Simulation summary

According to DFT-PBEsol, LiNa2CuSe2 in P-6m2 has a lattice constant a of 4.150 Å, a lattice constant c of 7.913 Å, a density of 3.860 g/cm³ and a mean distance to the nearest neighbour of 2.629 Å.

At the DFT-PBEsol level, InGa3N3As in P3m1 shows a lattice constant a of 3.439 Å, a lattice constant c of 11.62 Å, a density of 6.150 g/cm³, a mean distance to the nearest neighbour of 2.037 Å, a shortest distance from As to its first shell of neighbours of 2.335 Å and a longest distance from As to its first shell of neighbours of 2.492 Å.

According to rev-vdW-DF2, TiSn2Se6 in C2/m has a lattice constant a of 13.60 Å, a lattice constant b of 3.754 Å, a lattice constant c of 8.879 Å, a density of 5.676 g/cm³, a mean distance to the nearest neighbour of 2.650 Å and a β of the conventional cell of 101.5 °.

According to DFT-PBE, SnWO5 in I4mm (at 1.5 GPa) has a lattice constant a of 5.333 Å, a lattice constant c of 9.278 Å, a density of 4.814 g/cm³ and a mean distance to the nearest neighbour of 1.867 Å.

At the DFT-PBE level, Zr2NbO6 in P-3m1 shows a lattice constant a of 3.591 Å, a lattice constant c of 8.798 Å, a density of 6.274 g/cm³ and a mean distance to the nearest neighbour of 2.183 Å.

According to DFT-r2SCAN, L10 TiGa has a lattice constant a of 2.799 Å, a lattice constant c of 3.941 Å, a density of 6.322 g/cm³ and a mean distance to the nearest neighbour of 2.793 Å.

At the DFT-PBEsol level, a freestanding sheet of ZrTe2 shows a lattice constant a of 3.866 Å, a mean distance to the nearest neighbour of 2.877 Å, a height between the outermost atoms of 3.630 Å, a shortest distance from Te to its first shell of neighbours of 2.877 Å and a longest distance from Te to its first shell of neighbours of 2.877 Å.

At the DFT-PBEsol level, InGa2AlO6 in Cm (-1.6% (001) biaxial strain) shows a lattice constant a of 12.33 Å, a lattice constant b of 3.060 Å, a lattice constant c of 5.968 Å, a density of 5.708 g/cm³, a mean distance to the nearest neighbour of 1.850 Å and a shortest distance from Al to its first shell of neighbours of 1.766 Å.

At the PBE+D3(BJ) level, HfPd2Te4Se2 in P3m1 (+1.6% (0001) biaxial strain) shows a lattice constant a of 3.957 Å, a lattice constant c of 16.11 Å, a density of 8.057 g/cm³, a mean distance to the nearest neighbour of 2.702 Å, a shortest distance from Hf to its first shell of neighbours of 2.879 Å and a longest distance from Hf to its first shell of neighbours of 2.890 Å.

According to PBE+D3(BJ), TiSnSe4 in P3m1 (+0.75% uniaxial strain along [0001]) has a lattice constant a of 3.674 Å, a lattice constant c of 12.14 Å, a density of 5.644 g/cm³, a mean distance to the nearest neighbour of 2.636 Å, a shortest distance from Ti to its first shell of neighbours of 2.583 Å and a longest distance from Ti to its first shell of neighbours of 2.591 Å.

At the DFT-PBEsol level, KLiNb2O6 in R32 shows a lattice constant a of 5.476 Å, a lattice constant c of 13.75 Å, a density of 4.574 g/cm³, a mean distance to the nearest neighbour of 2.068 Å, a shortest distance from K to its first shell of neighbours of 2.565 Å and a longest distance from K to its first shell of neighbours of 2.912 Å.

At the DFT-PBE level, MgCdSTe in R3m (+0.5% biaxial strain in the (11-20) plane) shows a lattice constant a of 4.361 Å, a lattice constant c of 21.67 Å, a density of 4.155 g/cm³, a mean distance to the nearest neighbour of 2.631 Å, a shortest distance from Te to its first shell of neighbours of 2.790 Å and a longest distance from Te to its first shell of neighbours of 2.834 Å.

At the PBE+U level, Ni3ZnNb2O9 in P3c1 shows a lattice constant a of 5.197 Å and a lattice constant c of 14.25 Å.

At the DFT-PBE level, white tin (Sn) shows a lattice constant a of 5.931 Å, a lattice constant c of 3.227 Å, a density of 6.944 g/cm³, a mean distance to the nearest neighbour of 3.074 Å and a shortest distance from Sn to another atom of 3.074 Å. When it is measured, a = 5.832, c = 3.182 Å (tetragonal, powder, 298 K, X-ray diffraction) and the density is 7.3 g/cm³ (white tin (β, body-centred tetragonal)).

At the DFT-PBEsol level, beta-Mo2N (+1.2% (001) biaxial strain) shows a lattice constant a of 4.266 Å, a lattice constant c of 7.858 Å, a density of 9.562 g/cm³, a mean distance to the nearest neighbour of 2.063 Å, a shortest distance from Mo to its first shell of neighbours of 2.063 Å and a longest distance from Mo to its first shell of neighbours of 2.135 Å. Experimentally, unstrained Mo2N (tetragonal, I41/amd) has a = 4.21, c = 8.06 Å. Experimentally, unstrained Mo2N (β, tetragonal, I41/amd) has a density of 9.3 g/cm³.

At the DFT-r2SCAN level, AlZr2NbO8 in I-4 (ε_[001] = -3%, uniaxial) shows a lattice constant a of 4.980 Å, a lattice constant c of 10.13 Å, a density of 5.688 g/cm³, a mean distance to the nearest neighbour of 1.894 Å, a shortest distance from Zr to its first shell of neighbours of 2.116 Å and a longest distance from Zr to its first shell of neighbours of 2.282 Å.

According to DFT-PBEsol, NbTi3O8 in Immm (-1% biaxial strain in the (001) plane) has a lattice constant a of 5.870 Å, a lattice constant b of 6.493 Å, a lattice constant c of 6.635 Å, a density of 4.787 g/cm³, a mean distance to the nearest neighbour of 1.953 Å and a shortest distance from Ti to its first shell of neighbours of 1.929 Å.

At the DFT-PBEsol level, Pb2TiSnO6 in P4mm shows a lattice constant a of 3.993 Å, a lattice constant c of 8.174 Å, a density of 8.628 g/cm³ and a mean distance to the nearest neighbour of 2.080 Å.

According to DFT-PBEsol, HfSiS in P4/nmm has a lattice constant a of 3.503 Å, a lattice constant c of 7.911 Å, a density of 8.165 g/cm³, a mean distance to the nearest neighbour of 2.578 Å, a shortest distance from Hf to its first shell of neighbours of 2.628 Å and a longest distance from Hf to its first shell of neighbours of 2.764 Å. In experiments on HfSiS (P4/nmm), a = 3.52, c = 8 Å (tetragonal PbFCl type).

According to DFT-PBE, MnN in I-4m2 (+0.75% (001) biaxial strain) has a lattice constant a of 3.057 Å, a lattice constant c of 4.278 Å, a density of 5.727 g/cm³, a mean distance to the nearest neighbour of 1.866 Å, a shortest distance from Mn to its first shell of neighbours of 1.866 Å and a longest distance from Mn to its first shell of neighbours of 1.866 Å.

According to DFT-PBE, Ga7P4Sb3 in Cm (Cm site ordering, fraction of unlike pairs = 52%) has a lattice constant a of 13.62 Å, a lattice constant b of 4.109 Å, a lattice constant c of 12.26 Å, a density of 4.752 g/cm³, a mean distance to the nearest neighbour of 2.445 Å and a β of the conventional cell of 95.78 °.

According to DFT-PBE, Mg2Zn3Se2Te3 in R3m has a lattice constant a of 4.326 Å, a lattice constant c of 53.02 Å, a density of 4.554 g/cm³ and a mean distance to the nearest neighbour of 2.628 Å.

According to DFT-PBEsol, Li12Au4SO11 in Amm2 has a lattice constant a of 3.665 Å, a lattice constant b of 12.96 Å, a lattice constant c of 13.09 Å, a density of 5.763 g/cm³ and a mean distance to the nearest neighbour of 1.947 Å.

According to PBE+D3(BJ), VPtTe4 in P2/m (-1% (001) biaxial strain) has a lattice constant a of 5.590 Å, a lattice constant b of 3.796 Å, a lattice constant c of 6.925 Å, a density of 8.550 g/cm³, a mean distance to the nearest neighbour of 2.690 Å and a shortest distance from Te to its first shell of neighbours of 2.676 Å.